PET-OMat-S (machine-learned potential) gives Ti5TaAl2C4 (P3m1) (+1.2% biaxial strain in the (0001) plane) a strain energy of 4.134 meV per atom and a mean biaxial stress (tension positive) of 4.220 GPa.
PBEsol gives AgCoO2 (R-3m) (remark: without LO-TO splitting) a top zone-centre optical mode of 540 cm^-1.
PBEsol predicts that MoTa₃S₈ (Immm, No. 71) (pressurized to 20 GPa) has a unit cell dimension a of 6.216 angstrom, a lattice parameter b of 8.110 angstrom, a c of 8.125 angstrom, a density ρ of 7.258 g/cc, an average nearest-neighbor distance of 2.315 angstrom and a mean bond length between the S site and its 3 nearest neighbours of 2.327 angstrom.
PBE predicts that SnSi₄C₅ (P3m1, No. 156) (sheared by +3.38% between the [1-100] and [11-20] axes) has a hole eff. mass (directional harmonic avg.) of 0.608 m_0, a strain energy of 6.603 meV per atom and a shear component of the stress tensor of 5.383 GPa.
LDA gives Ba2PTaO6 (P4/mmm) a DOS within ~0.2 eV of E_F of 0.056 states/eV per atom, a G_H of 95.08 GPa, an E_Hill of 237.2 GPa, an elastic constant C11 of 341.0 GPa, an elastic constant C12 of 107.9 GPa and an elastic constant C13 of 94.87 GPa.
PBE+D3(BJ) predicts that P-gold monobromide (+1.2% (001) biaxial strain) has a V/N of 27.5 Å3/atom. Measurements on unstrained AuBr (P42/ncm) find a volume of 28.02 Å³/atom (diffraction).
PBE predicts that Nb₂CN (Pmmm, No. 47) (ε_[010] = +2.25%, uniaxial) has a V/N of 11.2 Å3/atom.
Stillinger-Weber (force field) gives Zn₄Se₃Te (P3m1, No. 156) an elastic constant C44 of 24.74 GPa, a ν_H of 0.316, a polycrystalline P-wave velocity of 4.704 km s⁻¹, a shear sound speed (polycrystalline) of 2.442 km s⁻¹ and an elastic Debye temperature θ_D of 281.0 K.
TPSS gives Sn₈AuPd (C222, No. 21) (remark: doubtful: it includes the strain energy of another functional's geometry) an E_f of -0.22 eV per atom.
HSE06@PBE predicts that BeHgS₂ (P6₃mc, No. 186) has a theoretical band gap E_g of 1.82 eV.
LDA predicts that Ga₃Y (Pm-3m, No. 221) has an E_f of -0.61 eV per atom.
PBEsol predicts that SnTi₂O₆ (C222, No. 21) (remark: without LO-TO splitting) has a top zone-centre optical mode of 959 cm^-1.
Tersoff (force field) gives ideal β-cristobalite silicon dioxide (remark: without LO-TO splitting) a top zone-centre optical mode of 1238 cm^-1. In experiments on SiO2 (rutile (stishovite), P42/mnm), the highest zone-centre phonon is 967 cm⁻¹ (Raman scattering).
PET-OMat-S (machine-learned potential) gives Pb₂GeSi₅ (Cmm2, No. 35) (ε_[001] = +1.6%, uniaxial) a V/N of 25.6 Å3/atom.
LAK predicts that MoNbC (P4/nmm, No. 129) has a theoretical band gap E_g of 0.00 eV.
PBEsol gives rutile-type rhodium dioxide a V/N of 10.2 Å3/atom.